Computed values

We ran SevenNet-0 (machine-learned potential) on Zn₈CuCo₃Mn₄ (Fmmm, #69) and found that its formation energy is 0.0 eV/atom.
When Ni₇Pd (R3̄m, #166) is calculated with GGA-PBEsol, the formation energy is 0.1 eV/atom.
When In₅ZnLa₆ (Cmmm, #65) is calculated with SOGGA (remark: doubtful: it includes the strain energy of another functional's geometry), the formation energy is -0.5 eV/atom.
When RuTa₂ (P4/mmm, #123) is calculated with BEEF-vdW, the formation energy is -0.3 eV/atom.
When Pb2SeTe (P4/nmm) is calculated with PET-OMat-S (machine-learned potential), the formation energy is -0.5 eV/atom.
We ran MACE-MPA-0 (machine-learned potential) on TaMgN₂ (I4₁/amd, #141) and found that its formation energy is -1.2 eV/atom.
We ran RPA@r2SCAN on SbH4I (P4/nmm) and found that its formation energy is 0.2 eV/atom.
When a two-dimensional crystal of Mo₄WS₅Se₅ (Cm, #8) (1 layer) is calculated with r2SCAN+D3(BJ), the formation energy is -0.8 eV/atom.
When Ni₇Zr₂ (C2/m, #12) is calculated with PET-OMat-S (machine-learned potential), the formation energy is -0.4 eV/atom. As measured, Ni7Zr2 (C2/m) has a formation enthalpy of -413.4 kJ/mol (powder, calorimetry).
We ran r2SCAN meta-GGA on Al₅PdRh₄ (P4/mmm, #123) and found that its formation energy is -1.1 eV/atom.
We ran r2SCAN meta-GGA on Mg3MoN3 (Cmcm) and found that its formation energy is -0.7 eV/atom.
We ran r2SCAN meta-GGA on Ti₃Zr₃Ge₂Si (P6̄2m, #189) and found that its formation energy is -0.9 eV/atom.